Calculations on Ti6CuBi2 in P-62m, no. 189 with DFT (r2SCAN) yield an average volume per atom of 18.6 Å³/atom.

Calculations on Ag5AuZn6 in Cmmm, no. 65 with DFT (r2SCAN) yield an average volume per atom of 15.5 Å³/atom.

Calculations on ScTaRuRh in F-43m, no. 216 with DFT (r2SCAN) yield an average volume per atom of 16.0 Å³/atom.

Calculations on ordered Ba1.5Sr0.5Au in C2/m, no. 12 with r²SCAN+rVV10 yield an average volume per atom of 46.1 Å³/atom.

When C10H7BrN2O2 (P-1) is measured, the volume is 11.11 Å³/atom (153 K, diffraction). With r²SCAN+rVV10, we obtain for C10H7BrN2O2 in P-1, no. 2 an average volume per atom of 10.6 Å³/atom.

With DFT (r2SCAN), we obtain for Y13Mg2 in P-1 an average volume per atom of 32.0 Å³/atom.

With DFT (r2SCAN), we obtain for Ca4RhAg in P4/mmm an average volume per atom of 29.7 Å³/atom.

Calculations on Tl2PbNi2O6 in C2/m, no. 12 with r²SCAN+U yield an average volume per atom of 13.7 Å³/atom.

With DFT (r2SCAN), we obtain for NiPtGe2 in Pmn21, no. 31 an average volume per atom of 15.0 Å³/atom.

With DFT (r2SCAN), we obtain for CaMg2Ag4Al in R-3m, no. 166 an average volume per atom of 19.9 Å³/atom.

Calculations on Cu2MgAlS4 in I-42m, no. 121 with DFT (r2SCAN) yield an average volume per atom of 19.3 Å³/atom.

With DFT (r2SCAN), we obtain for NiPd2 in Immm, no. 71 an average volume per atom of 13.7 Å³/atom.